Calculated properties

DFT (PBEsol) predicts that tin dioxide [C2/m, No. 12] has a Debye temperature Θ_D from the average sound velocity of 402.0 K. In experiments on SnO2 (P42/mnm), the Debye temperature is 570 K.
DFT (PBEsol) gives Cs2CaMg2Te4 [C2/m] an average volume per atom of 36.7 Å³ per atom.
HSEsol gives Mn6Fe3Co2Ni [Cm, No. 8] ((001) in-plane biaxial strain of +0.5%) a calculated E_gap of 0.00 eV.
PET-MAD-S 1.6 (machine-learned potential) gives HfZr5C3N3 [Cm] (-1.2% biaxial strain in the (001) plane) an average volume per atom of 12.3 Å³ per atom.
r2SCAN+D3(BJ) gives C16H8N2 [P-1, No. 2] (at 1 GPa) (remark: doubtful: the cell isn't fully relaxed) an average volume per atom of 9.5 Å³ per atom. Measurements on C16H8N2 (P-1) at ambient pressure find a volume of 10.38 Å³/atom (103 K, diffraction).
DFT (PBEsol) predicts that CdZn5STe3Se2 [Pm, No. 6] has a formation energy of -0.51 eV per atom.
DFT (PBEsol) predicts that TaMnPt2 [I4/mmm, No. 139] has a density of states N(E) averaged over approximately E_F ± 0.2 eV of 0.570 states/eV per atom, an avg. Fermi velocity v_F of 4.810 10⁵ m/s, a spin polarisation in the vicinity of the Fermi level of -21.37 %, a largest atomic spin magnetic moment of 2.781 Bohr magnetons, a magnetocrystalline anisotropy energy (positive for an easy axis) of -0.902 meV/atom and a K_u of -9.832 MJ/m³.
DFT (PBEsol) predicts that ordered MgSn0.75Ge0.25Sb2 [P1, No. 1] has a formation energy of -0.07 eV per atom.
r2SCAN meta-GGA gives ordered LiIn0.5Al0.5Se0.75S1.25 [P1, No. 1] ((100) in-plane biaxial strain of -0.5%) a calculated E_gap of 3.17 eV.
DFT (PBEsol) predicts that KNaLiAu3P2 [R3m, No. 160] has a formation energy of -0.41 eV per atom.
r2SCAN meta-GGA gives Ca2LaPt2PdGa3 [Amm2, No. 38] (remark: doubtful: the k-mesh, or the interpolation on it, may be too coarse) an a-axis lattice constant of 4.120 angstrom, a unit-cell edge length b of 12.49 angstrom and a cell length c of 7.162 angstrom.
r2SCAN meta-GGA predicts that B5PAs4 [R3m, No. 160] has an average volume per atom of 13.3 Å³ per atom.